NbCoP (space group P-62m)
functional: DFT (PBEsol)
mean atomic volume: 12.5 Å^3/atom

AgIn2GaF6 (space group P-3m1)
functional: TASK
remark: doubtful
hole effective mass m_h* harmonically averaged over directions: 1.717 m₀

PdPtGe2 (space group Pmn21)
functional: HSE06 hybrid DFT
calculated bandgap: 0.00 eV

Cd5SSe3Te (space group R3m), -2.4% uniaxial strain along [11-20]
functional: PBE0+SOC
calculated bandgap: 1.07 eV

Ti2Zr4N3 (space group Cm), on the lattice of Ti2Nb4N3
functional: r2SCAN meta-GGA
calculated bandgap: 0.00 eV

MgZnZr6O2 (space group Fm-3m)
functional: BEEF-vdW
calculated bandgap: 0.00 eV

Ba3V2O8 (space group R-3m), at 4 GPa
functional: DFT (PBEsol)
lowest optical-branch frequency at the BZ center (negative for an imaginary mode): 37.89 1/cm
one-third of the trace of the high-frequency dielectric tensor: 4.151
long-wavelength index of refraction (isotropic average): 2.037
signed birefringence (n_ε − n_ω): 0.014

NbMo2 (space group Fd-3m)
functional: HSE06 hybrid DFT
electronic density of states near the Fermi level (within about 0.4 eV): 0.786 states/eV per atom
max. Γ phonon freq. (computed cell): 364.0 1/cm

ordered In0.2Ga0.8P (space group I-4m2)
functional: r2SCAN meta-GGA
calculated direct gap E_g,dir: 1.733 eV

Mn3Pt2 (space group P4/mmm), +2% uniaxial strain along [100], other dimensions held
functional: r2SCAN meta-GGA
remark: not the ground state
electronic density of states near the Fermi level (within about 0.2 eV): 0.413 states/eV per atom
spin polarization ratio near the Fermi energy: -38.04 %
maximum spin magnetic moment on a single atom: 4.177 μ_B

NaCaMgInBr6 (space group R3)
functional: MACE-MPA-0 (machine-learned potential)
lowest optical-branch frequency at the BZ center (negative for an imaginary mode): 40.98 1/cm

TiVW6 (space group P4/mmm)
functional: HSE06 hybrid DFT
remark: doubtful: the average over energy may be far from the value at the Fermi level itself, and can even change the other way
electronic density of states near the Fermi level (within about 0.2 eV): 0.505 states/eV per atom

ordered In0.2Al0.8N (space group Imm2)
functional: r2SCAN meta-GGA
K_0: 195 GPa

monoclinic HfO2 (space group P21/c), +2% biaxial strain in the (010) plane, other dimensions held
functional: HSE06 hybrid DFT
calculated direct gap E_g,dir: 5.763 eV
experiment: unstrained HfO2 (monoclinic, P21/c): smallest direct gap = 5.61 eV (powder, 300 K, diffuse reflectance)

Cs2O8IBr (space group I-4m2), +1% biaxial strain in the (001) plane
functional: DFT-LDA
calculated direct gap E_g,dir: 2.640 eV

CaLu2O4 (space group Fd-3m)
functional: PET-OMat-S+D3(BJ) (machine-learned potential)
G_H: 44.20 GPa
Young's modulus (Voigt–Reuss–Hill average): 118.7 GPa
elastic stiffness constant C11: 162.7 GPa
elastic stiffness constant C12: 106.4 GPa
elastic stiffness constant C44: 59.84 GPa
Poisson's ratio (Hill): 0.342

Ti2Cr2C3 (space group C2/m)
functional: MACE-MPA-0 (machine-learned potential)
G_H: 115.2 GPa
Young's modulus (Voigt–Reuss–Hill average): 287.8 GPa
Poisson's ratio (Hill): 0.249
speed of sound (longitudinal, polycrystalline): 7.945 km/s
transverse elastic wave velocity in the polycrystal: 4.594 km/s
Debye temperature from elastic constants: 699.0 K

LiAgB2Te4 (space group I-4)
functional: DFT (PBEsol)
static ε_r: 10.7

MnRe2FeB4 (space group Pm)
functional: DFT (PBEsol)
K_0: 329 GPa

Ba2SnO4 (space group P21/m)
functional: DFT (PBEsol)
mean atomic volume: 19.8 Å^3/atom
experiment: Ba2SnO4 (I4/mmm): volume = 16.17 Å³/atom (diffraction)

XA-type Mn2FeAl
functional: RPA@PBEsol
remark: doubtful: it includes the strain energy of another functional's geometry
formation energy from the elements: -0.18 eV atom⁻¹

ordered Mg0.125Cd0.875O (space group P3m1)
functional: HSE06 hybrid DFT
calculated direct gap E_g,dir: 1.470 eV

Pb3Sn2S2Se3 (space group R3m), -0.5% biaxial strain in the (11-20) plane
functional: SevenNet-0 (machine-learned potential)
E(ε) − E(0): -0.072 meV atom⁻¹
average of the two in-plane principal stresses (tension taken as positive): -0.408 GPa

CaHg3F8 (space group Pm-3m)
functional: TPSSh
calculated bandgap: 2.98 eV

Hf2AlSiGe (space group Imm2)
functional: DFT (PBEsol)
mean atomic volume: 16.9 Å^3/atom

Sr2ScNbO6 (space group R-3)
functional: DFT (PBEsol)
static ε_r: 62.8

NaAuZn2Sn (space group I4mm)
functional: r2SCAN+SOC
electronic density of states near the Fermi level (within about 0.2 eV): 0.422 states/eV per atom

BaSr2CaSeS3 (space group Pm)
functional: HSE06 hybrid DFT
calculated bandgap: 3.15 eV

ZrAgGa2 (space group P4/mmm)
functional: OFR2
formation energy from the elements: -0.41 eV atom⁻¹

ordered HfIn0.5Ga0.5 (space group P4/mmm)
functional: HISS
mean atomic volume: 19.7 Å^3/atom

InAu2Sb (space group Pm), -1.5% uniaxial strain along [010]
functional: rev-vdW-DF2
electronic density of states near the Fermi level (within about 0.2 eV): 0.408 states/eV per atom
mean Fermi speed: 8.673 10⁵ m/s
E(ε) − E(0): 0.596 meV atom⁻¹
longitudinal stress in uniaxial tension (+) or compression (−): -0.515 GPa

CdHgZnSe3 (space group Cc)
functional: vdW-DF-C09
remark: doubtful: the gap is so narrow that the bands may be inverted
hole effective mass m_h* harmonically averaged over directions: 0.071 m₀